Calculated properties

Compound; Symmetry; System; Method; Remark; Result; experimental value
trigonal lanthanum yttrium oxide (LaYO3); P3m1; (11-20) slab, 5.7 Å film; DFT-PBEsol; -; ionization energy 3.89 eV; -
wurtzite AlN; P63mc; (10-10) surface, 13.5 Å film; PBE+D3; -; ionization energy 5.61 eV; AlN (P63mc): ionisation energy 9.5 eV (air-exposed epitaxial film, unchanged after sputter and anneal, synchrotron ARUPS)
rhombohedral Y-Zn compound Y2Zn17; R-3m; -; LAK; -; density of states within about 0.4 eV of the Fermi energy 0.215 states/eV per atom; -
Si3N4; -; (0001) film, about 7 Å thick, with As for the outermost N; PW91; -; conduction band minimum below the vacuum level 4.23 eV; -
trigonal Zn6Se2STe3; P31m; -; vdW-DF-cx; doubtful: it includes the strain energy of another functional's geometry; formation energy -0.49 eV per atom; -
monoclinic Ga2S3; -; -; r2SCAN+rVV10; -; volume per atom 21.4 A^3/atom; volume 21.34 Å³/atom (294 K, diffraction)
Li; -; slab cut parallel to the (110) plane, about 11 Å thick, with Cd for the outermost Li; DFT-r2SCAN; -; density of states within about 0.2 eV of the Fermi energy 0.483 states/eV per atom; -
NaSc3HgAs4; P-43m; -; DFT-PBE; -; volume per atom 27.6 A^3/atom; -
cubic erbium phosphide (ErP); Fm-3m; (0 0 1) slab, 5.6 Å film; DFT-r2SCAN; not the ground state; magnetic moment 1.49 μB per atom; -
B20 CoGe; P2_13; Cu_Co defect, 25% Cu; DFT-PBE; -; "length of lattice vector a 4.699 Å; mean dopant-site bond length (CN = 13) 2.688 Å; ΔV_atom/V_atom 4.160 %"; -
cubic Ni-Cu compound NiCu2 (1 1 1); Fm-3m; 9.5 Å film; DFT-PBE; -; vacuum work function 4.98 eV; -
YLuCl6; C2; sheet, 3 layers; vdW-DF-cx; -; conduction band minimum below the vacuum level 3.34 eV; -
trigonal Au-Cu-Sn compound Au5CuSn6 (10-10); P-3m1; 3.7 Å film; DFT-PBEsol; -; density of states within about 0.2 eV of the Fermi energy 0.595 states/eV per atom; -
rock salt ScN (0 0 1); Fm-3m; 4.5 Å film; DFT-PBEsol; -; conduction band minimum below the vacuum level 3.01 eV; -
B2 ZnTi; -; -; PET-MAD-S 1.6 (machine-learned potential); -; formation energy -0.23 eV per atom; -
orthorhombic palladium nickel germanide (PdNiGe2); Pmn2_1; (1 0 0) slab, 3.6 Å film; DFT-PBE; -; density of states within about 0.4 eV of the Fermi energy 0.581 states/eV per atom; -
orthorhombic zinc cadmium oxide (Zn2CdO3); Cmc2_1; (1 0 0) slab, 10.2 Å film; DFT-PBE; -; surface formation energy 0.84 J/m^2; -
BiSbSe2Te; P2/m; sheet, 1 layer; SevenNet-0+D3(BJ) (machine-learned potential); -; energy of cleavage 0.47 J/m^2; -
orthorhombic iridium platinum silicide (IrPtSi2); Pmn2_1; Ru_Ir defect, 12.5% Ru; revTPSS; doubtful: the average over energy may be far from the value at the Fermi level itself, and can even change the other way; density of states within about 0.4 eV of the Fermi energy 0.162 states/eV per atom; -
ScInN2; R-3m; -; DFT-PBEsol; -; "length of lattice vector a 3.237 Å; lattice constant c 31.41 Å"; -
rhombohedral ordered Ga0.125Al0.875 (11-20); R-3m; 5.5 Å film; WC; -; calculated energy gap 0.00 eV; -
4H-CdI2; P6_3mc; 2D sheet, 3 layers; PBE+D3(BJ); -; hole effective mass (harmonic mean over directions) 0.612 m₀; -
hexagonal beryllium zirconium boride (BeZrB); P-6m2; (11-20) slab, 6.8 Å film; DFT (LDA); -; density of states within about 0.2 eV of the Fermi energy 0.611 states/eV per atom; -
trigonal TiSiC2; P3m1; -; RPBE; doubtful: it includes the strain energy of another functional's geometry; formation energy -0.14 eV per atom; -
Nb; Im-3m; (110) surface, 7.0 Å film; DFT-PBEsol; doubtful: it includes the strain energy of another functional's geometry; surface formation energy 2.38 J/m^2; Nb (Im-3m): mean surface energy 2.1 J/m² (high temperature, near melting point)
orthorhombic Al-Cu compound Al2Cu; Immm; B_Al defect, 1 in 18; DFT-PBEsol; -; "length of lattice vector a 2.822 Å; cell length b 3.719 Å; lattice constant c 8.095 Å; mean dopant-site bond length (CN = 12) 2.741 Å; ΔV_atom/V_atom -0.985 %"; -
monoclinic ordered Sn0.5Ge0.5C; Cm; -; DFT-PBEsol; -; formation energy 0.58 eV per atom; -
rhombohedral Ca3AsPO8; R3m; -; DFT-PBEsol; -; highest Γ-point phonon frequency of the simulation cell 1034 cm⁻¹; -
monoclinic ordered Cd0.5Mg0.5Cl2; C2/m; -; PBE+D3(BJ); -; volume per atom 23.7 A^3/atom; -
1T-HfSe2; P-3m1; sheet, 2 layers; DFT (LDA); -; conduction band minimum below the vacuum level 5.31 eV; -
rutile (TiO2); -; vanadium substitutional on Ti, 1 in 8; DFT-PBEsol; -; "net spin magnetization integrated over the cell 1 μB; highest spin moment of any atom 0.787 μB"; -
lead tin selenide (PbSnSe3); -; 2D sheet; DFT-HSE06; -; calculated energy gap 0.00 eV; -